Calculated properties

When F1 Li1 (Fm-3m, cubic) ((111) plane strained biaxially by -0.5%) is calculated with PET-OMat-S (machine-learned potential), the volume is 8.3 Å³ per atom. As measured, unstrained F1 Li1 (Fm-3m) has a volume of 8.17 Å³/atom (diffraction).
We ran PBEsol on Cd1 S2 Zn1 (P3m1, trigonal) and found that its volume is 21.8 Å³ per atom.
We ran PBE on rock-salt RbH (Fm-3m) and found that its volume is 27.7 Å³ per atom. Measurements on it find a volume of 27.50 Å³/atom (diffraction).
When rock-salt RbCl (Fm-3m) is calculated with PBE, the volume is 37.5 Å³ per atom. In the lab, it shows a volume of 35.63 Å³/atom (diffraction).
When Ba1 F3 Li1 (Pm-3m, cubic) (at p = 8 GPa) is calculated with PET-OMat-S (machine-learned potential), the volume is 12.1 Å³ per atom.
When Heusler ScNi2Sn (Fm-3m, cubic) is calculated with LDA, the volume is 14.2 Å³ per atom. Measurements on ScNi2Sn (Fm-3m) find a volume of 15.10 Å³/atom (diffraction).
When fcc Al is calculated with r2SCAN, the volume is 16.0 Å³ per atom. Measurements on it find a volume of 16.41 Å³/atom (diffraction).
When Au2 Pd1 Sn1 (P-6m2, hexagonal) is calculated with AM05, the volume is 20.2 Å³ per atom.
When Ta2Si (I4/mcm) (+2% biaxial strain in the (110) plane) is calculated with PBEsol, the volume is 16.2 Å³ per atom.
We ran PET-OMat-S (machine-learned potential) on Ba2 N2 Zn1 (I4/mmm, tetragonal) and found that its volume is 23.2 Å³ per atom. In experiments on it, the volume is 22.51 Å³/atom (diffraction).
When D022 TaNi3 is calculated with SevenNet-l3i5 (machine-learned potential), the volume is 12.4 Å³ per atom. Measurements on it find a volume of 12.26 Å³/atom (diffraction).
When Al1 N3 Sc2 (P3m1, trigonal) is calculated with PBEsol, the volume is 12.9 Å³ per atom.
When Al1 La1 O3 (P-6m2, hexagonal) is calculated with PBE, the volume is 17.0 Å³ per atom. When Al1 La1 O3 (Pm-3m) is measured, the volume is 11.11 Å³/atom (diffraction).
When wurtzite ZnO (P63mc) (+1% biaxial strain in the (0001) plane) is calculated with PBEsol, the volume is 11.9 Å³ per atom. In the lab, unstrained ZnO (P63mc) shows a volume of 11.80 Å³/atom (diffraction).
We ran SCAN on L12 AuCu3 and found that its volume is 12.7 Å³ per atom. In the lab, AuCu3 (Pm-3m) shows a volume of 13.08 Å³/atom (diffraction).
We ran PBE on NiCoSi2 (P4/mmm) and found that its volume is 11.0 Å³ per atom.
When fcc Ir (Fm-3m, cubic) (at p = 2.5 GPa) is calculated with r2SCAN, the volume is 14.1 Å³ per atom. Measurements on Ir (Fm-3m) at ambient pressure find a volume of 14.15 Å³/atom (diffraction).
We ran PET-OMAD-S (machine-learned potential) on rock salt HfN (Fm-3m, cubic) ((110) plane strained biaxially by -1.2%) and found that its volume is 11.2 Å³ per atom. Experimentally, unstrained HfN (Fm-3m) has a volume of 11.53 Å³/atom (diffraction).
When Zr2As2S (P-3m1) is calculated with r2SCAN+rVV10, the volume is 23.3 Å³ per atom.
When hexagonal WC (P-6m2) is calculated with PBE+SOC, the volume is 10.5 Å³ per atom. Experiment gives WC (P-6m2) a volume of 10.38 Å³/atom (diffraction).
We ran PBE+D3 on B2 AuZn and found that its volume is 15.9 Å³ per atom. As measured, AuZn (Pm-3m) has a volume of 15.48 Å³/atom (diffraction).
When Ti (Fm-3m, cubic) ((111) plane strained biaxially by +1.6%) is calculated with MEAM (force field), the volume is 18.0 Å³ per atom. Experimentally, unstrained Ti (P63/mmc) has a volume of 17.64 Å³/atom (diffraction).
When Sn1 Ta3 (Pm-3n, cubic) is calculated with r2SCAN, the volume is 18.6 Å³ per atom. In experiments on it, the volume is 18.36 Å³/atom (diffraction).
When P2 Ru2 Sr1 (I4/mmm, tetragonal) is calculated with PBEsol, the volume is 17.8 Å³ per atom.
When A15 Nb3Ga (Pm-3n, cubic) is calculated with r2SCAN+SOC, the volume is 17.2 Å³ per atom. Experiment gives Nb3Ga (Pm-3n) a volume of 17.21 Å³/atom (diffraction).
When Be4TeS3 (P-43m) is calculated with rSCAN, the volume is 16.3 Å³ per atom.
We ran PBEsol on F2 Ti1 (Fm-3m, cubic) and found that its volume is 11.0 Å³ per atom. Experimentally, it has a volume of 11.42 Å³/atom (diffraction).
We ran PBEsol on K2NaAlF6 (Fm-3m) and found that its volume is 13.4 Å³ per atom. When it is measured, the volume is 13.36 Å³/atom (diffraction).
When Hf1 O4 Si1 (I4_1/amd, tetragonal) is calculated with PET-OMAD-S+D3(BJ) (machine-learned potential), the volume is 10.6 Å³ per atom. Experiment gives it a volume of 10.73 Å³/atom (diffraction).
When half-Heusler ScNiSb is calculated with PET-OMAD-S (machine-learned potential), the volume is 18.3 Å³ per atom.
We ran PET-OMat-S+D3(BJ) (machine-learned potential) on ScAlN2 (R3m) and found that its volume is 12.4 Å³ per atom.
When Föppl-structure LiO is calculated with PBE, the volume is 8.3 Å³ per atom. Experimentally, it has a volume of 8.47 Å³/atom (diffraction).